W5GeSi2 in Ima2 by PET-MAD-S 1.6 (machine-learned potential) → B_0 250 GPa
Au2TiMoO6 in #123 by PBE → B_0 180 GPa
MgNb2O6 in #13 by SevenNet-0+D3(BJ) (machine-learned potential) → B_0 91 GPa
Nb4CN3 in #25 by PET-MAD-S 1.6 (machine-learned potential) → B_0 268 GPa
VN in #225 by PBEsol → B_0 346 GPa [experiment: VN (B1, Fm-3m): bulk modulus 268 GPa (film on MgO substrate, may not reflect bulk value)]
GaB3N2As2 in #156 by PET-OMAD-S (machine-learned potential) → B_0 169 GPa
InTe in #194, at 2 GPa by PBE+D3(BJ) → B_0 36 GPa [experiment: InTe (I4/mcm): bulk modulus 28.7 GPa (high-pressure diffraction)]
Ti2N2O in #36 by PBEsol → B_0 104 GPa
V4Ni4PbSi3 in #215 by MACE-MPA-0 (machine-learned potential) → B_0 138 GPa
Fe5Mo3 in #229 by EAM (force field) → B_0 202 GPa
RuIrCo2 in P4/mmm by PET-OMat-S (machine-learned potential) → B_0 224 GPa
PbCdSTe in #59 by PET-OMAD-S (machine-learned potential) → B_0 54 GPa
Al2AsSb in P-4m2 by PET-MAD-S 1.6 (machine-learned potential) → B_0 58 GPa
spinel Sn3N4 by PBE → B_0 140 GPa [experiment: bulk modulus 158 GPa (powder, high-pressure X-ray diffraction in argon)]
LuIn3 in #221 by PBEsol → B_0 63 GPa
Ag2TiWO6 in R3 by PET-OMAD-S (machine-learned potential) → B_0 145 GPa